Simulation summary

YSc2InN4 (space group Pmm2), +2% biaxial strain in the (010) plane, other dimensions held / vdW-DF-cx / calculated Eg (direct) 0.670 eV
KHCl2 (space group C2/c) / DD-RSH-CAM / calculated Eg (direct) 9.523 eV
orthorhombic SiS2, +3% uniaxial strain along [100] / TASK / calculated Eg (direct) 4.622 eV
HgZn3S2Te2 (space group R3m) / SCAN0 / calculated Eg (direct) 0.914 eV
half-Heusler ScPtSb (space group F-43m), -3% biaxial strain in the (110) plane, other dimensions held / TPSSh / calculated Eg (direct) 1.679 eV
LuVO4 (space group P2/c) / TPSSh / calculated Eg (direct) 2.961 eV; vs experiment: LuVO4 (I41/amd): optical gap = 3.76 eV (at an unstated temperature, by optical absorption, on a single crystal)
RbNbS2 (space group P-6m2) / WC / calculated Eg (direct) 1.181 eV
chalcopyrite CuBS2, +2% biaxial strain in the (110) plane / HSE03 / calculated Eg (direct) 2.675 eV; vs experiment: CuBS2 (I-42d): optical gap = 3.61 eV (at an unstated temperature, by diffuse reflectance, on a powder)